Simulation summary

1. 2H-germanium: GFN1-xTB (tight binding) average volume per atom 24.3 A^3/atom; vs measured: Ge (Fd-3m): volume = 22.64 Å³/atom (298 K, diffraction)
2. AgCu4As3S4 in Pm, +0.75% biaxial strain in the (001) plane: DFT-PBE near-Fermi-level density of states (DOS, window half-width ≈ 0.4 eV) 0.331 states/eV per atom, strain energy per atom 0.586 meV/atom, mean in-plane normal stress in the tension-positive convention 0.640 GPa
3. cobalt nickel silicide Co3Ni5Si8 in Pm: GFN1-xTB (tight binding) (remark: without LO-TO splitting) maximum zone-center phonon frequency (no LO-TO splitting) 393 1/cm
4. Mg3Zn3SSe5 in Cm: DFT-r2SCAN lattice parameter a 7.034 Å, b-axis length 12.19 Å, cell length c 7.069 Å, ρ_calc 4.041 g/cc, mean NN distance 2.452 Å, cell angle beta (conventional cell) 109.3 °
5. fcc copper: revTPSS K_0 178 GPa; vs measured: bulk modulus = 137 GPa (fcc, 298 K)
6. ordered In0.5Ga0.5N in Pmc21, -0.75% uniaxial strain along [010]: DFT-PBEsol (remark: without LO-TO splitting) maximum zone-center phonon frequency (no LO-TO splitting) 649 1/cm
7. RbSn2PCl6 in P4/mmm, +2.4% biaxial strain in the (100) plane, other dimensions held: MACE-MPA-0 (machine-learned potential) strain energy per atom 7.114 meV/atom, mean in-plane normal stress in the tension-positive convention 1.378 GPa
8. Sc4HfZrSi2O14 in Cm: DFT (LDA) ⟨d_NN⟩ (Sc site, 6-fold coordination) 2.123 Å
9. HgZnBr4, sheet, on the lattice of HgZnCl4: DFT-HSE06 ionization energy 7.36 eV
10. Mn3Co3Sn2 intermetallic in P-4m2, -2.4% biaxial strain in the (001) plane, other dimensions held: DFT-PBEsol near-Fermi-level density of states (DOS, window half-width ≈ 0.2 eV) 1.284 states/eV per atom, spin polarization around the Fermi energy -29.66 %, max. atomic spin moment m_s 2.781 Bohr magnetons, strain energy per atom 16.75 meV/atom, mean in-plane normal stress in the tension-positive convention -7.685 GPa
11. VFe2Al intermetallic in Fm-3m: BLYP near-Fermi-level density of states (DOS, window half-width ≈ 0.2 eV) 0.075 states/eV per atom
12. PtCo3GeSi3 in Pm, +2.4% biaxial strain in the (001) plane: MACE-MPA-0 (machine-learned potential) strain energy per atom 12.64 meV/atom, mean in-plane normal stress in the tension-positive convention 6.334 GPa